Computed values

2H-carborundum [P6₃mc, no. 186] / DFT (PBEsol) / calculated energy band gap 2.12 eV [observed: band gap = 3.2 eV (2H)]
AsKLiRb [P2₁/m, no. 11] / r2SCAN meta-GGA / calculated energy band gap 1.17 eV
Mg₂N₂Zn [I4/mmm, no. 139] / HSE06 hybrid DFT / calculated energy band gap 1.31 eV
elemental nitrogen [C222₁, no. 20], at 2 GPa / DD-RSH-CAM / calculated energy band gap 14.15 eV [observed: N2 (Pa-3): optical gap = 8.5 eV (film, 6 K, VUV absorption)]
TaIr5 [C2/m], on the lattice of TaPt5 / optB86b-vdW / calculated energy band gap 0.00 eV
CHf₄N₃ [P4/mmm, no. 123] / HSE06 hybrid DFT / calculated energy band gap 0.00 eV
Al₄MgSr [Cmmm, no. 65] / HISS / calculated energy band gap 0.00 eV
Ag₃As₁₁ [Cm, no. 8], +2% biaxial strain in the (001) plane, other dimensions held / HSE06 hybrid DFT / calculated energy band gap 0.88 eV
O₆PdSr₂Zr [Fm3̄m, no. 225] / LC-ωPBE / calculated energy band gap 8.80 eV
AgLi₂PS₄ [I4̄2m, no. 121] / HSE06 hybrid DFT / calculated energy band gap 3.27 eV
Pt10InSn [C2/m] / HSE06 hybrid DFT / calculated energy band gap 0.00 eV
CuIr₂Ni [I4̄m2, no. 119] / DFT (PBEsol) / calculated energy band gap 0.00 eV
Cu₄SnZn [F4̄3m, no. 216] / HSE06 hybrid DFT / calculated energy band gap 0.00 eV
Ga2Al3As4P [R3m] / HSE06 hybrid DFT / calculated energy band gap 1.85 eV
PtRuSc₂ [P4/mmm, no. 123] / HSE06 hybrid DFT / calculated energy band gap 0.00 eV
PbZnS2 [Pmn21], at 4 GPa / HSEsol / calculated energy band gap 1.54 eV
KInS2 [R3m], on the lattice of TlInS2 / TPSSh / calculated energy band gap 2.83 eV
Ag2Ga2S3Te [C2], +1.5% biaxial strain in the (010) plane, other dimensions held / r2SCAN meta-GGA / calculated energy band gap 1.25 eV
Hf₂O₈SiZr [I4̄, no. 82] / MS0 / calculated energy band gap 4.80 eV
CaMg2H6 [P4/mmm], +2.4% biaxial strain in the (110) plane, other dimensions held / DFT-LDA / calculated energy band gap 1.98 eV
Hf₃S₄Se₂ [Cm, no. 8] / PBE0 / calculated energy band gap 2.22 eV
tetragonal strontium molybdate(VI) / HSE06 hybrid DFT / calculated energy band gap 5.22 eV
famatinite-type AsCu₃Se₄, +4.5% shear strain between [110] and [001] / HSE06 hybrid DFT (remark: doubtful) / calculated energy band gap 0.34 eV [observed: unstrained AsCu3Se4 (I-42m): band gap = 0.88 eV (298 K)]
Au₂CrO₂ [P3̄m1, no. 164] / HISS / calculated energy band gap 0.00 eV